First-principles data

| Compound | Space group | Case | measured | Method | Remark | Result |
|---|---|---|---|---|---|---|
| PtIr2Cu3 | P-6m2 | - | - | r2SCAN+SOC | - | DOS near EF (about ±0.2 eV) 0.931 states/eV per atom |
| rhombohedral barium zinc copper silicide BaZnCuSi | R3m, rhombohedral | - | - | PET-MAD-S 1.6 (machine-learned potential) | - | volume 22.1 Å3/atom |
| Hf4RhCd | P4/mmm | - | - | HSE06 | - | DOS near EF (about ±0.2 eV) 0.478 states/eV per atom |
| orthorhombic calcium lanthanum ruthenium phosphide CaLaRu4P4 | Cmmm, orthorhombic | - | - | LDA | - | DOS near EF (about ±0.4 eV) 0.365 states/eV per atom; formation energy referenced to the I4/mmm phases of CaRu2P2 and LaRu2P2 4.065 meV/atom |
| RbLiNa2SeS | Imm2 | - | - | r2SCAN+SOC | - | E_f -1.16 eV/atom |
| tetragonal SrHfO3 | I4/mcm, tetragonal | +3% equibiaxial strain in (001), other strain components zero | unstrained SrHfO3 (cubic perovskite, Pm-3m): band gap = 6.1 eV | HSE06 | - | calculated VBM–CBM gap 5.51 eV |
| RuSe2 | C2/m | - | - | r2SCAN+D3(BJ) | without LO-TO splitting | highest-frequency Γ mode without LO–TO splitting 327 cm⁻¹ |
| cubic CeO2 | - | +2% equibiaxial strain in (001), other strain components zero | unstrained CeO2 (fluorite, Fm-3m): smallest direct gap = 3.37 eV (powder, diffuse reflectance) | PBEsol | - | calculated Eg (direct) 1.904 eV |